Simulation summary

Ag3WBr2Cl6 [C2/m, #12]
functional: HSE06 hybrid DFT
calculated Eg: 0.15 eV

MnNbRhSe4 [Cm, #8]
functional: HSE06 hybrid DFT
calculated Eg: 0.00 eV

RbOsO4F [C2/m, #12]
functional: r2SCAN meta-GGA
calculated Eg: 3.04 eV

SrF2 [P-62m]
functional: r2SCAN meta-GGA
calculated Eg: 7.70 eV

NaYSiO4 [Pnma]
functional: HSE06 hybrid DFT
calculated Eg: 6.07 eV

HgCdTe2 [Cm, #8]
functional: HSE06 hybrid DFT
calculated Eg: 0.72 eV

Li2In2Te3Se [C2]
functional: HSE06 hybrid DFT
calculated Eg: 2.25 eV

PH4Br [P4/nmm, #129]
functional: HSE06 hybrid DFT
calculated Eg: 5.31 eV

Sr2IrPtN [P4/mmm, #123]
functional: r2SCAN meta-GGA
calculated Eg: 0.00 eV

ZnScF5 [C2/c, #15]
functional: HSE06 hybrid DFT
calculated Eg: 8.00 eV

FeTa2S5 [Cmcm, #63]
functional: r²SCAN+rVV10
calculated Eg: 0.00 eV

NaFeInF6 [P42nm]
functional: HSE06 hybrid DFT
calculated Eg: 2.68 eV

C11H13Cl2N3O8 [P2_1, #4]
functional: HSE06 hybrid DFT
calculated Eg: 3.65 eV

CuMg30AlO32 [P4/mmm]
functional: HSE06 hybrid DFT
calculated Eg: 3.43 eV

Ac2PH2Br [P-3m1, #164]
functional: HSE06 hybrid DFT
calculated Eg: 2.28 eV

AgBiSe2 [Fdd2]
functional: HSE06 hybrid DFT
calculated Eg: 0.75 eV
experiment: AgBiSe2 (P-3m1): band gap = 0.6 eV (at an unstated temperature)